Calculated properties

With HSE06, we obtain for 3R-CuAlO2 a calculated least direct gap of 3.98 eV. With r2SCAN, we obtain for YNiAl4 [Cmcm] a volume of 17.0 Å³/atom. With r2SCAN, we obtain for cubic ZrOS a volume of 15.6 Å³/atom. When ZrOS (P213) is measured, the volume is 15.40 Å³/atom (diffraction). Calculations on the (0001) surface plane of Ca4Cu3P3 [R3m] with PET-MAD (on structures that it relaxed, not DFT) yield a barrier to splitting gaseous N2 by a learned potential, which relaxed the structures of 1.77 eV and a barrier to splitting adsorbed N2 by a learned potential, which relaxed the structures of 2.85 eV.